DFT results

SnGeSe4 (P-3m1)
functional: r2SCAN
computed smallest valence-to-conduction band gap at the same k-point: 0.684 eV

tetragonal RbSr₂V₃O₁₀ (P4/mmm, no. 123)
functional: PBE+U
formation energy from the elements: -2.67 eV per atom

beta-CdP₂
functional: PBE+D3(BJ)
computed smallest valence-to-conduction band gap at the same k-point: 1.629 eV
experiment: band gap = 2.02 eV (single crystal, 293 K)

tetragonal Rb₃MnF₆ (I4/mmm, no. 139)
functional: PBEsol
volume per atom: 18.7 Å³/atom

rhombohedral MnFeO₃ (R3c, no. 161)
functional: WC
remark: not the ground state
largest local spin magnetic moment μ_spin: 3.335 μB

hexagonal Li₂NF (P6̄m2, no. 187)
functional: PBEsol
formation energy from the elements: -1.62 eV per atom

rhombohedral Hf₄Pt₃NiGe₄ (R3m, no. 160)
functional: PBEsol
volume per atom: 18.4 Å³/atom

trigonal GeTi₃O₈ (P312, no. 149), uniaxial [0001] strain of -1.5%
functional: r2SCAN
computed smallest valence-to-conduction band gap at the same k-point: 4.069 eV

tetragonal SrPbRhO₄ (I4mm, no. 107)
functional: PBE
average DOS within approximately ±0.2 eV of the Fermi level: 0.552 states/eV per atom

trigonal InGaPAs (P3m1, no. 156), uniaxial [0001] strain of +0.75%
functional: PET-OMAD-S (machine-learned potential)
lowest zone-center optical phonon frequency (negative if imaginary): 49.70 cm^-1

monoclinic GeAs₂S₂Te₂ (Cm, no. 8), cell parameters taken from GeSb₂S₂Te₂
functional: r2SCAN
mean nearest-neighbor separation: 2.394 angstrom
mean first-shell distance at the As site: 2.859 angstrom

Co (Fm-3m)
functional: PBE
average DOS within approximately ±0.2 eV of the Fermi level: 1.192 states/eV per atom
Fermi velocity averaged over the Fermi surface: 3.673 10⁵ m/s
spin polarisation near the Fermi level: -74.48 %
Hill shear modulus: 101.0 GPa
Young's modulus E in the Hill approximation: 261.8 GPa
elastic constant C11: 291.8 GPa
experiment: Young's modulus = 199.7 GPa (β (fcc), 298 K), C11 = 225 GPa (298 K); Co (P63/mmc): shear modulus = 75 GPa

tetragonal Ge₂ZrTiO₆ (P4mm, no. 99)
functional: mBJ
orientationally averaged effective hole mass (harmonic average): 0.794 m₀

orthorhombic SrCaAsBr (Pmm2, no. 25), cell parameters taken from SrCaAsI
functional: PBEsol
Hill shear modulus: 3.08 GPa
Young's modulus E in the Hill approximation: 8.64 GPa
VRH Poisson's ratio: 0.402
speed of sound (longitudinal, polycrystalline): 2.632 km s⁻¹
transverse wave speed cT in a polycrystalline solid: 1.066 km s⁻¹

trigonal Mo₃VS₇Se (P3m1, no. 156), (0001) in-plane biaxial strain of -1.5%
functional: LDA
remark: doubtful
strain energy per atom: 6.961 meV/atom
avg. in-plane stress (+ = tension): -4.402 GPa

hexagonal Pd₇Al₂Ga₂ (P6̄m2, no. 187)
functional: LAK
average DOS within approximately ±0.4 eV of the Fermi level: 0.360 states/eV per atom

GaTe, ultrathin sheet
functional: r2SCAN
CBM effective mass: 0.30 m₀

orthorhombic WRe₇ (Pmmm, no. 47), uniaxial [100] strain of +1.5%
functional: PBEsol
largest W–ligand distance in the first coordination shell: 2.795 angstrom
mean transverse normal strain: -0.429 %

monoclinic Eu₃Al₂P₄ (C2/c, no. 15)
functional: PBE+U
unit-cell parameter a: 13.09 angstrom
cell length b: 10.14 angstrom
length of lattice vector c: 6.642 angstrom
cell angle beta (conventional cell): 90.70 °

trigonal K₂PdC₂ (P3̄m1, no. 164), (101̄0) in-plane biaxial strain of -0.75%
functional: PBE
remark: doubtful
orientationally averaged effective hole mass (harmonic average): 0.728 m₀

SnSSe (P3m1)
functional: PBE+D3(BJ)
Hill shear modulus: 22.06 GPa
Young's modulus E in the Hill approximation: 54.67 GPa
elastic constant C11: 114.0 GPa
elastic constant C12: 31.05 GPa
elastic constant C13: 14.09 GPa

tetragonal Ti₂CN (P4/mmm, no. 123)
functional: PBE
average DOS within approximately ±0.2 eV of the Fermi level: 0.321 states/eV per atom
Fermi velocity averaged over the Fermi surface: 5.910 10⁵ m/s
Hill shear modulus: 199.4 GPa
Young's modulus E in the Hill approximation: 478.1 GPa
elastic constant C11: 524.7 GPa
elastic constant C12: 147.4 GPa
experiment: Ti2CN (alloy, Fm-3m): Young's modulus = 430 GPa (sound velocity)

orthorhombic BaSnHf₂O₆ (Pmm2, no. 25), (001) in-plane biaxial strain of +0.8%
functional: r2SCAN
CBM effective mass: 0.90 m₀

AgGaSSe, sheet
functional: PBE
remark: doubtful
work function Φ: 5.32 eV